Calculations on the (010) Y2IrSi surface [#38] (film thickness 8.3 Å) with HSE12 yield a calculated electronic band gap of 0.00 eV.
With DFT-PBEsol, we obtain for the (010) YSbS3 surface [#11] (film thickness 8.1 Å) a γ_surf of 0.57 J/m2.
Experiment gives LuVO4 (I41/amd) a band gap of 3.8 eV (single crystal). Calculations on LuVO4 (lutetium orthovanadate) [#15] with mTASK yield a calculated largest spacing between adjacent energy levels near the Fermi level of 3.673 eV and a calculated HOMO-LUMO gap of 3.673 eV.
With PET-OMat-S (machine-learned potential), we obtain for NiPt7Al4 [#6] a bulk modulus B of 195 GPa.
With DFT-HSE06, we obtain for Se_O (site 1 of 14) in La2Si2O7 (lanthanum disilicate) [#1] (site fraction 1/28) an energy of substitution of 4.22 eV.
With DFT-HSE06, we obtain for the (001) BaCu2S2 surface [#62] (film thickness 20.4 Å) an electron affinity (EA) of 1.63 eV.
With DFT (LDA), we obtain for LiZrRhSn [F-43m] (remark: doubtful: it includes the strain energy of another functional's geometry) a formation energy from the elements of -0.82 eV atom⁻¹.
With BEEF-vdW, we obtain for SrPdSb [#194] (remark: doubtful: it includes the strain energy of another functional's geometry) a formation energy from the elements of -0.88 eV atom⁻¹.
Calculations on a neutral In vacancy (site 2 of 2) in In2Al2BAs5 [R3m] (40-atom cell, from the pure elements) with DFT-r2SCAN (remark: doubtful) yield a defect formation energy of 2.61 eV.
Calculations on neutral V_C in CsRbC2 [#62] (32-atom simulation cell, with respect to the elemental phases) with DFT-PBEsol yield a defect formation energy of 3.29 eV.
Calculations on Rh substituting for Co in VCoPtPd [I-4m2] (1 in 8) with DFT-PBEsol (remark: doubtful) yield an energy of substitution of -0.33 eV.
With PET-MAD-S 1.6 (machine-learned potential), we obtain for SrRuRhSi2 [I-4m2] a G_Hill of 62.54 GPa, an E_Hill of 148.0 GPa, an elastic stiffness coefficient c11 of 204.3 GPa, an elastic stiffness coefficient c12 of 70.14 GPa, an elastic stiffness coefficient c13 of 46.21 GPa and an elastic stiffness coefficient c33 of 71.89 GPa.
Calculations on neutral V_B (site 2 of 3) in AlB3P4 [#160] (32-atom simulation cell, with respect to the elemental phases) with r2SCAN+D3(BJ) yield a defect formation energy of 3.75 eV.
Calculations on the (100) PbFCl-type BaFCl surface (film thickness 8.7 Å) with DFT-r2SCAN yield a γ_surf of 0.48 J/m2.
Calculations on the (11-20) InGeGaTe3 surface [#156] (film thickness 6.3 Å) with DFT-PBEsol yield a γ_surf of 0.39 J/m2.
With B3PW91, we obtain for Si2CN4 [#41] a calculated largest spacing between adjacent energy levels near the Fermi level of 6.171 eV and a calculated HOMO-LUMO gap of 6.171 eV.
Calculations on Mn_Fe in a sheet of FeNiTe (site fraction 1/8) with DFT-r2SCAN (remark: doubtful) yield a net spin magnetic moment per cell of 27.14 Bohr magnetons.
With DFT-PBEsol, we obtain for the (100) ThPd2Ge2 surface [#139] (film thickness 4.3 Å) a γ_surf of 1.46 J/m2.
In experiments on Si0.5Ge0.5 (alloy, amorphous), the optical gap is 1.43 eV (film, hydrogenated a-Si,Ge:H, about 50 at.% Ge, magnetron sputtered, Tauc plot). Calculations on SiGe [#38] (+1.5% biaxial strain in the (10-10) plane) with DFT-HSE06 yield a calculated largest spacing between adjacent energy levels near the Fermi level of 0.920 eV and a calculated HOMO-LUMO gap of 0.920 eV.
Calculations on the (10-10) MgLaAu2Zn2 surface [#164] (film thickness 15.5 Å) with AM05 yield a density of states N(E) averaged over approximately EF ± 0.2 eV of 0.617 states/eV per atom.
Experimentally, Ag2In2GeSe6 (Cc) has a = 12.692, b = 7.492, c = 12.644 Å (on the paper's own axes). With DFT-r2SCAN, we obtain for Ag2In2GeSe6 [#9] a lattice constant a of 12.85 Å, a b-axis length of 7.610 Å and a cell parameter along the c axis of 12.81 Å.
With DFT (LDA), we obtain for Ba2SrAlO [#123] (remark: doubtful: the cell and its end members may not have kept one structure) an E_mix (ref. Ba3AlO and Sr3AlO, both Pm-3m) of -1.381 meV/atom.
Calculations on Hf substituting for Nb in NbPd2Al3 [P4/mmm] (1 in 4) with DFT-r2SCAN yield a density of states N(E) averaged over approximately EF ± 0.4 eV of 0.349 states/eV per atom.
With DFT-PBEsol, we obtain for MoRh2Co [#25] a total magnetic moment per atom of 0.09 μB/atom.
With DFT-PBEsol, we obtain for a film with its surfaces parallel to the (100) planes of CaIrSn (thickness ≈ 11 Å, indices referred to the ordered cell, La substituted for the outermost Ca) an average nearest-neighbor distance of 2.741 Å, an out-of-plane distance between the outermost atoms of 9.366 Å and a substituent–host nearest-neighbor distance in the film of 2.879 Å.
Calculations on the (11-20) TaNiCu surface [#187] (film thickness 8.3 Å) with DFT-PBEsol yield a density of states N(E) averaged over approximately EF ± 0.2 eV of 0.946 states/eV per atom.
With DFT-r2SCAN, we obtain for CoCu3Ni [#8] a density of 9.107 g/cm^3, an average nearest-neighbor distance of 2.462 Å, a lattice constant a of 7.651 Å, a b-axis length of 3.637 Å, a cell parameter along the c axis of 5.391 Å and a β angle of the conventional unit cell of 131.5 °.
Calculations on Si substituting for C (site 1 of 2) in Hf4C3O [Cmmm] (1 in 12) with DFT-HSE06 yield an energy of substitution of 4.38 eV.
With PET-OMat-S (machine-learned potential), we obtain for S_As in B4P2AsSb [#115] (site fraction 1/8) an energy of substitution of 0.72 eV.
Calculations on Pd_Ir (site 1 of 2) in Ti6Ir7Al16 [#225] (site fraction 1/7) with optB86b-vdW yield a density of states N(E) averaged over approximately EF ± 0.4 eV of 0.470 states/eV per atom.
Calculations on Ni3In [#194] with r2SCAN+rVV10 yield a density of states N(E) averaged over approximately EF ± 0.4 eV of 0.834 states/eV per atom, a spin polarization around the Fermi energy of -41.91 % and a highest spin magnetic moment among all atomic sites of 0.293 Bohr magnetons.
Calculations on the (11-20) surface of CoPd4Ni3 [P3m1] (6.6 Å film) with HISS yield a work function of 4.41 eV.